DFT results

At the PBE level, Ni2ZnGe in Fm-3m (at 3 GPa) (remark: without LO-TO splitting) shows a top optical phonon of 214 cm-1.

According to LDA, argutite (germania) (remark: without LO-TO splitting) has a top optical phonon of 841 cm-1. In experiments on it, the highest zone-centre phonon is 873 cm⁻¹ (rutile-type, 300 K, micro-Raman spectroscopy).

According to PBEsol, CdInGaO4 in R3m (remark: without LO-TO splitting) has a top optical phonon of 603 cm-1.

According to PBE, B1 barium sulfide (uniaxially strained by +1% along [001]) (remark: without LO-TO splitting) has a top optical phonon of 140 cm-1. As measured, unstrained BaS (Fm-3m) has a highest zone-centre phonon of 150 cm⁻¹ (infrared reflection TO mode).

According to SevenNet-0 (machine-learned potential), Au3Ag3In2Sn in P3m1 (remark: without LO-TO splitting) has a top optical phonon of 141 cm-1.

According to MACE-MPA-0 (machine-learned potential), BaCd in Pm-3m (remark: without LO-TO splitting) has a top optical phonon of 78 cm-1.

At the MACE-MPA-0 (machine-learned potential) level, TaPt3 in Pm-3m (remark: without LO-TO splitting) shows a top optical phonon of 157 cm-1.

At the PBEsol level, BiAsO4 in I-4 (remark: without LO-TO splitting) shows a top optical phonon of 814 cm-1.

According to SevenNet-0 (machine-learned potential), lutetium chromite in R-3c (remark: without LO-TO splitting) has a top optical phonon of 687 cm-1.

According to PBEsol, B1 gallium nitride (remark: doubtful; without LO-TO splitting) has a top optical phonon of 250 cm-1. In the lab, GaN (F-43m) shows a highest zone-centre phonon of 552 cm⁻¹.

At the GFN1-xTB (tight binding) level, 2H-germanium (+1.2% (10-10) biaxial strain) (remark: without LO-TO splitting) shows a top optical phonon of 229 cm-1. When unstrained Ge (4-layer polytype, P63/mmc) is measured, the highest zone-centre phonon is 299 cm⁻¹ (powder, Raman).

According to PET-OMat-S (machine-learned potential), PdAu3Sn in P3m1 (remark: without LO-TO splitting) has a top optical phonon of 151 cm-1.